TaPd2 in Immm, under biaxial strain of -2.25% in the (100) plane by r2SCAN => a 2.976 angstrom, lattice constant b 3.754 angstrom, length of lattice vector c 8.254 angstrom, calculated density 14.18 g/cm³, mean nearest-neighbour (NN) spacing 2.739 angstrom, min. Ta–1NN distance 2.757 angstrom; vs measured: TaPd2 (Immm): a = 2.896, b = 3.79, c = 8.397 Å (diffraction, on the paper's own axes)